vdW-DF-C09 run on cesium silver bismuth chloride double perovskite in Fm-3m finished: theoretical direct gap E_g,dir = 2.712 eV
HSE run on ilmenite-type ZnSnO3 in R-3 finished: theoretical direct gap E_g,dir = 3.447 eV [lab value: optical gap 3.7 eV (at an unstated temperature, by optical absorption)]
HSE run on Ge1 O2 Sr2 Te2 in C2/m, P = 6 GPa finished: theoretical direct gap E_g,dir = 1.592 eV
B3PW91 run on Sr2SiO4 in I4/mmm finished: theoretical direct gap E_g,dir = 6.554 eV